DFT results

Ir2Cu2Ni (R-3m) was studied in PET-OMat-S (machine-learned potential), where its lowest q = 0 optical phonon frequency ν_opt (minus sign if imaginary) equals 64.56 cm⁻¹. Within AM05, tetragonal InB3P2Sb2 (P-4m2) is found to have a N(E) within ~0.2 eV of E_F of 0.049 states/eV per atom. Within r2SCAN, trigonal scandium gallium aluminum nitride Sc3GaAl2N6 (P3m1) is found to have a lowest q = 0 optical phonon frequency ν_opt (minus sign if imaginary) of 76.20 cm⁻¹. Within HSE06, Ti4TaIr3 (I4/mmm) is found to have a calculated band gap of 0.00 eV. Within r2SCAN, rhombohedral titanium nitride Ti3N2 (R-3c) is found to have a formation energy per atom of -1.63 eV/atom. Within PBEsol+DMFT, orthorhombic V-Pd compound VPd2 (Cmcm) is found to have a max. long-lived d moment (PM state) of 0.920 Bohr magnetons, an instantaneous d-shell moment (maximum over sites) of 2.157 Bohr magnetons and a quasiparticle mass enhancement 1/Z of 1.808. tetragonal barium cadmium tungsten oxide Ba2CdWO6 (I4/m) was studied in r2SCAN, where its average volume per atom equals 14.7 Å^3/atom. Within PET-OMat-S+D3(BJ) (machine-learned potential), triclinic CdGaAlSeS2Te (P1) (remark: without LO-TO splitting) is found to have a top zone-centre optical mode of 431 cm⁻¹. Within PET-OMAD-S (machine-learned potential), cubic Nb-Ti-Mo compound NbTiMo2 (F-43m) is found to have a polycrystalline longitudinal sound velocity of 5.328 km/s, a polycrystalline shear wave velocity of 2.276 km/s and a θ_D from the mean sound velocity of 305.5 K. Within PET-MAD-S 1.6 (machine-learned potential), hexagonal gallium boride GaB2 (P6/mmm) is found to have an average volume per atom of 9.6 Å^3/atom. Within r2SCAN, rhombohedral Ba-Pd-Cd-Ga compound BaPdCdGa (R3m) (ε = +2% along [0001], all other strain components zero) is found to have a calculated band gap of 0.00 eV. Within r2SCAN, triclinic Zn4Si3GeN8 (P1) (at 1.5 GPa) is found to have an a of 5.050 Å, a b of 5.273 Å, a unit-cell parameter c of 6.282 Å, a crystal density of 5.265 g/cm3, a ⟨d_NN⟩ of 1.817 Å and a min. Si–1NN distance of 1.735 Å. tetragonal Pt-Ag-Li-Au compound Pt4Ag6LiAu (I4/mmm) was studied in PBEsol, where its elastic constant C44 equals 62.46 GPa, its polycrystalline Poisson's ratio ν (Hill average) equals 0.365, its polycrystalline longitudinal sound velocity equals 3.865 km/s, its polycrystalline shear wave velocity equals 1.781 km/s and its θ_D from the mean sound velocity equals 238.5 K. Mg2Sc2Ir4B (I4/mmm) was studied in PBEsol, where its average volume per atom equals 14.9 Å^3/atom. B1 MgSe was studied in PBEsol on HSE06 bands + spin-orbit coupling, where its direction-averaged μ_e at 300 K equals 139.4 cm²/Vs and its Tr(μ_h)/3 at T = 300 K equals 22.52 cm²/Vs. diamond cubic Sn ((001)-plane biaxial strain: +1.2%) was studied in PBEsol, where its average volume per atom equals 35.2 Å^3/atom. Measurements on unstrained Sn (Fd-3m) find a volume of 34.19 Å³/atom (diffraction). Within HSE06, Mg2TeS (Cm) is found to have a calculated band gap of 3.10 eV. Within PBEsol, orthorhombic tin selenide Sn3Se4 (Pbam) (same cell size and shape as Pb3Se4) is found to have a lowest q = 0 optical phonon frequency ν_opt (minus sign if imaginary) of 22.93 cm⁻¹. TaV2N (C2/m) was studied in PBEsol, where its lowest q = 0 optical phonon frequency ν_opt (minus sign if imaginary) equals 170.8 cm⁻¹, its electron-phonon coupling strength λ equals 0.373 and its conduction-electron mean free path at 300 K equals 5.706 nm. tetragonal Ca2H2BrI (P4mm) (same cell size and shape as Sr2H2BrI) was studied in LDA, where its calculated minimum vertical band gap equals 3.176 eV. Within PBEsol, WC-type NbN (P-6m2) (shear strain of +4.5% between the [11-20] and [1-100] directions) (remark: doubtful) is found to have a Drude plasma energy ħω_p averaged over directions of 2.011 eV. In the lab, NbN (Fm-3m) shows a plasma energy of 10.6 eV (film, ellipsometry). monoclinic cesium potassium thallium iodide Cs2KTl3I6 (Cm) was studied in PBEsol, where its bulk modulus B equals 13 GPa. SrVNO2 (Ima2) was studied in mBEEF, where its average volume per atom equals 12.3 Å^3/atom. Within optB88-vdW, tetragonal yttrium ruthenium phosphide YRu2P2 (I4/mmm) is found to have a N(E) within ~0.2 eV of E_F of 0.398 states/eV per atom.